| crystal | space group | experiment | method | result |
|---|---|---|---|---|
| Cu₂GaBS₄ | #31 | - | r2SCAN | density 4.30 g/cm³; energy above competing phases 21 meV/atom; cohesive energy 4.14 eV/atom |
| Te₂Br | #65 | Te2Br (Pnma): volume = 31.98 Å³/atom (diffraction) | rev-vdW-DF2 | volume 41.1 Å³ per atom |
| Ba₂LuMoO₆ | #71 | - | r2SCAN+U | net moment 0.00 μB per atom |
| Na₂ThP₂ | #164 | - | r2SCAN+rVV10 | volume 24.3 Å³ per atom |
| Fe₂TeO₆ | #136 | ordered moment = 4.35 μB (for Fe, roughly, at 3 K, by neutron diffraction, on a polycrystal) | r2SCAN+U | largest atomic moment 4.02 μB; magnetisation 0.00 T; lead of parallel spins over the best other order -85 meV per magnetic atom |
| Mn₂PN₃ | #144 | - | r2SCAN+rVV10 | density 4.48 g/cm³; cohesive energy 4.71 eV/atom |
| tetragonal LaOCl | - | - | HSE06 | computed band gap 5.70 eV |
| LiLuO₂ | #15 | - | HSE06 | computed least direct gap 5.90 eV; density 7.42 g/cm³; energy above competing phases 44 meV/atom |
| Cu₂Al₄Te₇ | #5 | - | r2SCAN+rVV10 | density 5.01 g/cm³; energy above competing phases -3 meV/atom; cohesive energy 3.59 eV/atom |
| Ca₂AuBi | #11 | - | r2SCAN | Bader charge of Au -1.32 e |
| BaPa₂O₆ | #193 | - | r2SCANh | computed band gap 4.59 eV |
| RePN₃ | #15 | - | r2SCAN | net moment 0.00 μB per atom |